PET-OMAD-S (machine-learned potential) predicts that YAuIn in P$\bar{6}$2m, #189 has a volume of 22.1 Å³ per atom. As measured, YAuIn (P-62m) has a volume of 22.24 Å³/atom (diffraction).
DFT-r2SCAN gives MgCo$_{2}$As$_{2}$ in Fmmm, #69 (remark: doubtful) a volume of 15.0 Å³ per atom.
DFT-r2SCAN predicts that GdPtAl$_{4}$Ge$_{2}$ in C2/m, #12 has a volume of 19.6 Å³ per atom.
MACE-MPA-0 (machine-learned potential) predicts that In$_{3}$GaAl$_{4}$Sb$_{7}$As in Pm, #6 has a volume of 31.2 Å³ per atom.
DFT-PBEsol gives CoNi$_{5}$ in P2/m, #10 a volume of 10.4 Å³ per atom.
DFT-r2SCAN gives La2Zn2SiGe in C2221 a volume of 22.7 Å³ per atom.
DFT-r2SCAN gives Fe$_{2}$SN$_{3}$ in Pm, #6 (remark: doubtful: the cell isn't fully relaxed) a volume of 9.2 Å³ per atom.
DFT-PBEsol predicts that CsKGeF$_{6}$ in C2, #5 has a volume of 20.9 Å³ per atom.